First-principles data

| compound | symmetry | case | method | remark | result | measured |
|---|---|---|---|---|---|---|
| chlorinated monoclinic HfO2(-111), with 2.3 terminal Cl and 6.9 bridging Cl per nm² | - | etch step *HfCl3 + *O + HF(g) + H2O(g) → *HfCl3-F + *O-H + H2O(g) (HF splitting its H-F bond over HfCl3 and O, with H2O as the proton's relay), 1.31 nm² cell | RPBE//r2SCAN+rVV10 | not checked against measurements; a barrierless path may exist; a better way to the gas may need less; a higher saddle may lie on the way; a lower path may exist; includes the strain of a crowded layer; the products lie above the transition state; the saddle covers only a later part of the step | highest overall barrier between any state and a later state, with the desorption step counted 1.29 eV | - |
| Ta2N | P-31m | - | optB86b-vdW on r2SCAN geometries | - | enthalpy of formation -1.03 eV/atom | formation enthalpy -270.7 kJ/mol (298.15 K, combustion bomb calorimetry) |
| isolated sodium adatom on an unsupported 2H-WSe2 monolayer | - | - | r2SCAN+rVV10 | depends on the cell's size; a carrier spreads over the cell; such values missed their lab check | (1+/0) defect level above the top of the valence band 1.32 eV; (1+/0) defect level below the bottom of the conduction band 0.38 eV; charge-state transition energy E(+1/0) on the absolute vacuum scale -4.02 eV; (0/1-) defect level above the top of the valence band 2.09 eV; (0/1-) defect level below the bottom of the conduction band -0.39 eV; charge-state transition energy E(0/-1) on the absolute vacuum scale -3.25 eV | - |
| gas-phase reaction AsH3 + NH3 → AsH2(NH2) + H2 | - | - | PBE0-D3(BJ) | not checked against measurements; the barrier from the reactants' complex may be much higher | Δ‡H (one step, 298 K, from separated reactants) 226.3 kJ mol⁻¹; ΔS^‡ of the elementary step at 298 K and 1 bar, vs. separated reactants -134 J/(mol K) | - |
| AlCl4* → AlCl3* + Cl* on the Al-terminated Al3Ta(110) surface | - | - | rev-vdW-DF2 | - | TS Al···Cl distance (bond cleavage) 2.99 angstrom; transition-state imaginary-mode wavenumber with immobile slab atoms, sign dropped 50 cm-1; net Bader charge on the adsorbate in the activated complex -1.90 e; zero-point energy contribution to the forward activation barrier 0.00 eV | - |
| polar orthorhombic (Pca21) Hf0.5Zr0.5O2 with Sr on 6.25% of the cation sites and compensating vacancies on 3.12% of the O sites | - | (001) film at 0% biaxial strain, one quasi-random Hf15Zr15Sr2O62 cell | r2SCAN+rVV10 | not checked against measurements | lattice constant a 5.275 angstrom; b-axis length 5.046 angstrom; lattice parameter c 5.113 angstrom | - |
| gas-phase dissociative electron attachment e⁻ + Ti(iPr)(OMe)3 → Ti(iPr)(OMe)2 + OCH3⁻ | - | - | r2SCAN-D4//ωB97X-D3(BJ) | not checked against measurements | minimum energy thermochemically required for the reaction at 0 K 3.10 eV | - |
| InGaZnO4 with an amorphous structure | - | Ga atom (neighbours O at 1.84, 1.84 and 1.90 Å; nearest metal Zn at 3.03 Å; 1.73 Å from the defect) with the most spin in its sphere at an O vacancy (charge +1; the missing O was bonded to 1 Ga and 2 Zn; nearest metals Ga at 1.7 Å, Zn at 2.1 Å, Zn at 2.4 Å, Ga at 3.2 Å and Ga at 3.4 Å) | LAK on r2SCAN geometries | a learned potential made the glass; it may ionize in a larger cell; this form is never the stable one in HSE06 | integrated s spin density within the atom's PAW sphere 0.109 electrons; p spin population ρp inside the atom's PAW sphere 0.094 electrons; local d spin magnetization in the PAW sphere 0.004 electrons | - |